DFT results

Compound & Space group & Case & measured & Method & Remark & Result \\
\hline
Ta3Te & Pm-3n & - & - & hybrid DFT (HSE06) & - & density of states N(E) averaged over approximately E$_{F}$ ± 0.2 eV 0.417 states/eV per atom \\
AsIn$_{4}$N$_{2}$P & R3m & - & - & PBEsol+D3(BJ) & doubtful: it includes the strain energy of another functional's geometry & formation energy from the elements 0.10 eV/atom \\
CuIn$_{2}$Ti$_{2}$Zr & I4/mmm & - & - & DFT-PBEsol & - & formation energy from the elements -0.20 eV/atom \\
PtTa$_{5}$ & P2/m & - & - & DFT (r2SCAN) & - & atomic volume 17.4 Å3/atom \\
Pb$_{5}$S$_{6}$Sr & C2/m & pressurized to 1.5 GPa & - & PET-OMAD-S (machine-learned potential) & - & atomic volume 25.3 Å3/atom \\
BaAl2PtSi & I4mm & - & - & DFT-PBEsol & - & bulk modulus 86 GPa \\
YTiWIr2 & I-4m2 & - & - & DFT (r2SCAN) & - & density of states N(E) averaged over approximately E$_{F}$ ± 0.2 eV 0.631 states/eV per atom; ħω_p (directional average) 3.987 eV; ω$_{p}$ (basal plane) 4.239 eV; c-axis Drude plasma frequency 3.428 eV; orientationally averaged ρλ figure of merit 13.59 10⁻¹⁶ Ω m²; basal-plane resistivity scaling figure of merit (ρ$_{0λ}$) 12.27 10⁻¹⁶ Ω m² \\
MgPtCuTl & F-43m & - & - & DFT (r2SCAN) & - & formation energy from the elements -0.19 eV/atom \\
Hg$_{6}$SSe$_{4}$Te & Cm & - & - & DFT-PBEsol & - & atomic volume 29.1 Å3/atom \\
ordered Mg$_{0.4}$Cd$_{0.6}$Se & I$\bar{4}$m2 & - & - & DFT-PBEsol & - & elastic stiffness coefficient c$_{33}$ 59.48 GPa; elastic stiffness coefficient c$_{44}$ 21.93 GPa; Poisson's ratio ν$_{H}$ in the Hill approximation 0.364; longitudinal wave velocity of the polycrystalline aggregate 3.855 km/s; transverse elastic wave velocity in the polycrystal 1.782 km/s; Debye temperature derived from elastic moduli 198.3 K \\
H$_{6}$RuSr$_{2}$ & Fm$\bar{3}$m & under biaxial strain of +2% in the (001) plane & unstrained H6RuSr2 (fluorite-type metal lattice, Fm-3m): density = 4.25 g/cm³ & DFT (r2SCAN) & - & crystal density 4.156 g/cm^3; average nearest-neighbor distance 1.939 Å; minimum first-shell distance around Ru 1.718 Å; maximum first-shell bond length around ruthenium 1.719 Å; perpendicular strain ε$_{⊥}$ along the (001) normal -0.854 % \\
ordered In$_{0.25}$Al$_{0.75}$Te$_{0.25}$Se$_{0.75}$ & Cm & - & - & rVV10 & - & formation energy from the elements -0.56 eV/atom \\
CSiTi$_{2}$ & Pmn2$_{1}$ & - & - & PET-OMat-S (machine-learned potential) & - & atomic volume 12.3 Å3/atom \\
ordered Mg$_{0.5}$Zn$_{0.5}$KH$_{3}$ & Fm$\bar{3}$m & - & - & DFT-PBEsol & - & atomic volume 11.7 Å3/atom \\
CGa$_{2}$Ti$_{6}$ & P4/mmm & uniaxially strained by -1% along [001] & - & DFT-PBEsol & without LO-TO splitting & maximum zone-center phonon frequency (no LO-TO splitting) 716 cm-1 \\
CuGa2S3Br & Cm & - & - & DFT-PBEsol & - & bulk modulus 46 GPa \\
cubic Rb$_2$LiYCl$_6$ & Fm$\bar{3}$m, cubic & - & - & DFT (LDA) & - & atomic volume 25.1 Å3/atom \\
RhSr$_{2}$Zn & Amm2 & - & - & DFT (r2SCAN) & - & crystal density 5.037 g/cm^3; average nearest-neighbor distance 2.822 Å; a 4.369 Å; lattice parameter b 4.522 Å; cell length c 11.46 Å; average distance from the Rh site to its 2 nearest neighbors 2.491 Å \\
hexagonal CW & - & - & volume = 10.32 Å³/atom (diffraction) & HSE12+SOC & - & atomic volume 10.2 Å3/atom \\
KNaRbSb & P6$_{3}$mc & - & - & DFT (r2SCAN) & - & m$_{e}$* 0.16 mₑ \\
Sr2Zn2In2Cd3Ga & C2 & - & - & PET-OMat-S (machine-learned potential) & doubtful: it relaxed to a cell whose proportions differ from the given one's by over 8% & transverse elastic wave velocity in the polycrystal 1.652 km/s; Debye temperature derived from elastic moduli 187.4 K \\
AuF$_{6}$Fe & R$\bar{3}$ & (10$\bar{1}$0) plane strained biaxially by +1.6%, remaining dimensions unchanged & - & DFT (r2SCAN) & - & calculated bandgap 1.15 eV \\
AuTiZr$_{2}$ & P4/mmm & same cell size and shape as Zr$_{2}$TiCu & - & DFT (LDA) & doubtful & average v$_{F}$ 2.909 10⁵ m/s \\
MgO$_{3}$Si post-perovskite & Cmcm & - & MgO3Si (Pbca): volume = 10.39 Å³/atom (diffraction) & PET-OMat-S+D3(BJ) (machine-learned potential) & - & atomic volume 8.2 Å3/atom \\
AgGa$_{2}$Mg$_{6}$ & P$\bar{6}$2m & - & - & TPSS & doubtful: it includes the strain energy of another functional's geometry & formation energy from the elements -0.15 eV/atom \\
AlCuGaIr & Cmme & - & - & r²SCAN+SOC & - & atomic volume 13.4 Å3/atom \\
PdSiF6 & R-3m & - & - & PET-MAD-S 1.6 (machine-learned potential) & - & atomic volume 22.7 Å3/atom \\
AuCoSr$_{4}$ & P4/mmm & - & - & DFT-PBEsol & - & frequency of the lowest Γ-point optical mode (negative values denote imaginary frequencies) 16.00 cm-1 \\
SrCaLa2Pt8 & C2/m & - & - & SevenNet-0 (machine-learned potential) & doubtful: it relaxed to a cell whose proportions differ from the given one's by over 8% & isotropic shear modulus μ (Hill approximation) 19.29 GPa; Young's modulus (Voigt–Reuss–Hill average) 52.95 GPa; maximum zone-centre vibrational frequency of the computational cell 173.0 cm-1; alloy formation enthalpy from the Immm parent compounds CaLaPt$_{4}$ and SrLaPt$_{4}$ 1.039 meV atom⁻¹; Poisson's ratio ν$_{H}$ in the Hill approximation 0.372; longitudinal wave velocity of the polycrystalline aggregate 2.821 km/s \\
CdK$_{2}$O$_{4}$Zr & I$\bar{4}$ & same cell size and shape as K$_{2}$CdTiO$_{4}$ & - & DFT (r2SCAN) & - & frequency of the lowest Γ-point optical mode (negative values denote imaginary frequencies) 103.4 cm-1; average electronic part of the relative permittivity 3.159; n$_{∞}$ (orientational average) 1.777; refractive index difference n$_{e}$ − n$_{o}$ -0.046 \\
Al$_{3}$BP$_{4}$ & Cm & - & - & DFT-PBEsol & - & atomic volume 18.0 Å3/atom \\
Zr2AuGa & Cmmm & - & - & MS-PBEl & - & density of states N(E) averaged over approximately E$_{F}$ ± 0.2 eV 0.764 states/eV per atom; average v$_{F}$ 4.462 10⁵ m/s \\